Rb2WO4 (C2/m): calculated and measured properties

### Volume
| source | value | notes |
|---|---|---|
| measured | 20.38 Å³/atom | diffraction |
| DFT (LDA) | 18.76 Å³/atom | calculated |
| DFT (PBE) | 21.61 Å³/atom | calculated |
| DFT (PBEsol) | 20.05 Å³/atom | calculated |
| hybrid DFT (HSE06) | 21.05 Å³/atom | calculated |
| HSEsol | 20 Å³/atom | calculated |
| r2SCAN+rVV10 | 19.76 Å³/atom | calculated |
| DFT (r2SCAN) | 20.43 Å³/atom | calculated |
| PET-MAD-S 1.6+D3(BJ) (machine-learned potential) | 19.92 Å³/atom | calculated |
| the RPA on the volume (on r2SCAN's orbitals) | 19.81 Å³/atom | calculated |